Simulation summary

Calculations on NaTlSnBr6 [P-31c] with DFT (r2SCAN) yield an electronic band gap at the r2SCAN level without SOC of 1.80 eV.

With DFT (r2SCAN), we obtain for NH4Ga(NH3)F4 [C2/m] an electronic band gap at the r2SCAN level without SOC of 6.07 eV.

With DFT (r2SCAN), we obtain for WO2Cl2 [Pmc21] an electronic band gap at the r2SCAN level without SOC of 2.48 eV. In experiments on WO2Cl2 (Cc), the band gap is 2.8 eV (UV-vis diffuse reflectance).

With DFT (r2SCAN), we obtain for Lu2ZnO4 [Fd-3m] an electronic band gap at the r2SCAN level without SOC of 2.84 eV.

With DFT (r2SCAN), we obtain for Bi2MgTe4 [R-3m] an electronic band gap at the r2SCAN level without SOC of 1.05 eV.

With DFT (r2SCAN), we obtain for SrZn2P2 [I4/mmm] an electronic band gap at the r2SCAN level without SOC of 0.52 eV. Measurements on SrZn2P2 (P-3m1) find an optical gap of 1.7 eV (an indirect gap, at an unstated temperature, from a diffuse-reflectance Tauc plot, on a powder).

Calculations on RbSr2IO6 [R-3] with DFT (r2SCAN) yield an electronic band gap at the r2SCAN level without SOC of 3.42 eV.

With DFT (r2SCAN), we obtain for C10H4F2 [P2_1/c] an electronic band gap at the r2SCAN level without SOC of 2.97 eV.

Calculations on LiGa2SbO6 [C2/c] with DFT (r2SCAN) yield an electronic band gap at the r2SCAN level without SOC of 2.71 eV.

With DFT (r2SCAN), we obtain for CsAg3ZrSe4 [P-43m] an electronic band gap at the r2SCAN level without SOC of 1.49 eV.

With DFT (r2SCAN), we obtain for ThMo6S8 [R-3] an electronic band gap at the r2SCAN level without SOC of 1.00 eV.

Calculations on SbSe2 [C2/m] with DFT (r2SCAN) yield an electronic band gap at the r2SCAN level without SOC of 0.92 eV.

Calculations on AlSb with DFT (r2SCAN) yield an electronic band gap at the r2SCAN level without SOC of 1.49 eV. As measured, it has a band gap of 1.6 eV (sphalerite, 298 K).

Calculations on K2TaVO6 [P4mm] with DFT (r2SCAN) yield an electronic band gap at the r2SCAN level without SOC of 1.03 eV.

Calculations on C12H20AuF6N4Sb [P-1] with DFT (r2SCAN) yield an electronic band gap at the r2SCAN level without SOC of 3.49 eV.

With DFT (r2SCAN), we obtain for SrCa2TeO6 [P2_1/c] an electronic band gap at the r2SCAN level without SOC of 4.06 eV.

Calculations on BiGaTe [Cm] with DFT (r2SCAN) yield an electronic band gap at the r2SCAN level without SOC of 0.36 eV.

Calculations on Na3YSc2Se6 [C2/m] with DFT (r2SCAN) yield an electronic band gap at the r2SCAN level without SOC of 1.83 eV.

With DFT (r2SCAN), we obtain for Tl2MgHfO6 [R3] an electronic band gap at the r2SCAN level without SOC of 1.49 eV.

Calculations on CsSnBO3 [P2_13] with DFT (r2SCAN) yield an electronic band gap at the r2SCAN level without SOC of 3.78 eV.

With DFT (r2SCAN), we obtain for SrTeO4 [I4_1/a] an electronic band gap at the r2SCAN level without SOC of 3.14 eV.

With DFT (r2SCAN), we obtain for MgInAlO4 [P4_122] an electronic band gap at the r2SCAN level without SOC of 3.13 eV.

Calculations on C24H24N2O8 [P-1] with DFT (r2SCAN) yield an electronic band gap at the r2SCAN level without SOC of 2.54 eV.

With DFT (r2SCAN), we obtain for CsCd5Cl11 [C2/m] an electronic band gap at the r2SCAN level without SOC of 3.68 eV.